Computed values

crystal; symmetry; expt.; theory; volume [Å³/atom]
SnReS4; R3m; -; r²SCAN+D3(BJ); 20.2
Sr2Zn4AlGaGe2; Amm2, orthorhombic; -; vdW-DF3-opt2; 20.0
PbF2; Fm-3m, cubic; volume 17.46 Å³/atom (diffraction); PET-OMAD-S (machine-learned potential); 17.1
Hg4STe3; Pmm2, orthorhombic; -; Stillinger-Weber (force field); 31.3